First-principles data

Compound; Symmetry; Case; Theory; Remark; Calculated band gap [eV]; lab value
tetragonal lead(II) titanate; P4mm, #99; (110) biaxial strain, ε = +3%; r2SCAN; -; 2.0; -
cubic zirconium(IV) oxide; Fm-3m, #225; -; GW (G0W0 from PBE); -; 4.8; band gap = 5.8 eV (cubic fluorite, indirect)
niobium monophosphide; I41md, #109; ε = -3% along [110], all other strain components zero; PBE; -; 0.0; unstrained NbP (I41md): band gap = 0 eV (a metal, no gap)
ordered Sn0.5Ge0.5O2; Cmmm, #65; (001) biaxial strain, ε = +1%; PBEsol; -; 0.5; -
GeAs2S2Te2; Imm2, #44; external pressure of 1 GPa; rVV10; -; 0.0; -
B2 ScAl; -; (001) biaxial strain, ε = +2.4%; PBE; -; 0.0; -
Ni2InSb; Pmn21, #31; +1% strain applied along the [100] axis; PBE; -; 0.0; -
InGa2AlO6; R3, #146; -; r2SCAN0; -; 5.6; -
aluminium nitride; F-43m, #216; -; rSCAN; -; 4.0; band gap = 5.34 eV (zincblende)
Ga2AlN3; Cm, #8; +1.5% equibiaxial strain in (001), other strain components zero; PBEsol; -; 2.3; Ga2AlN3 (alloy, P63mc): band gap = 4.09 eV (film, photoluminescence peak)
Sr2ZrTiO6; Amm2, #38; -; PBE; -; 2.8; -
InAlP2; P-4m2; -0.8% biaxial strain in the (001) plane; r2SCAN; -; 1.8; Al0.5In0.5P (alloy, F-43m): smallest direct gap = 2.69 eV (film, 5 K)
InSbTe3; -; two-dimensional crystal, in the unit cell of BiSbTe3; HSE06; -; 0.0; -
dilithium oxide; Fm-3m, #225; (110) biaxial strain, ε = +1.2%; HSE06+D3(BJ); -; 6.6; unstrained Li2O (Fm-3m): band gap = 8.0 eV
1T-platinum(IV) selenide; P-3m1, #164; shear strain of +2.25% between the [1-100] and [0001] directions; rVV10; -; 0.0; PtSe2 (1T, P-3m1): band gap = 0.62 eV (film, bilayer, scanning tunneling spectroscopy)
LaPd2In; P63/mmc, #194; external pressure of 2 GPa; r2SCAN; -; 0.0; -
InBP2; R3m, #160; -; rev-vdW-DF2; -; 0.0; -
WReS4; P-6m2; at 1 GPa; LDA; -; 0.0; -
TaAl; Pm-3m, #221; -; r2SCAN; -; 0.0; TaAl (phase not stated): band gap = 0 eV (metallic, no gap)
ordered Co2Sn0.5Ge0.5; P-6m2, #187; -; PBEsol; -; 0.0; -
lithium bismuthate; R-3c, #167; in the unit cell of LiNbO3; HSE03; -; 2.2; unstrained LiBiO3 (Pccn): optical gap = 1.7 eV (diffuse reflectance)
calcite-type gallium orthoborate; -; -; HSE06@PBE; -; 5.6; -
PbHfTa2Se8; Cm; -; HSE06; -; 0.7; -
GeSb2Se4; -; two-dimensional crystal, both in-plane lattice constants changed by +4.8%; HSE06; doubtful: the step to a band edge, which was taken from another method's bands, may not hold here; 0.0; -
SnSi5C6; P31m, #157; -; HSE06@PBE; -; 3.4; -
SrHfCu8Ge2; Cmmm, #65; (010) biaxial strain, ε = -0.8%; PBEsol; -; 0.0; -
Hg7SeSTe5; Cm, #8; (001) biaxial strain, ε = +1.5%; SCAN; -; 0.0; -
AgSbBr4; -; two-dimensional crystal; AM05; -; 1.3; -
Ca3PbF8; Pm-3m; -; PBE0@PBE; -; 7.3; -
MgHgSeTe; Pmm2, #25; -; PBE0; -; 1.8; -
Ag2CuIn; Pmm2, #25; -; PBEsol; -; 0.0; -
ScAl3N4; P3m1; at 8 GPa; HSE06; -; 4.3; -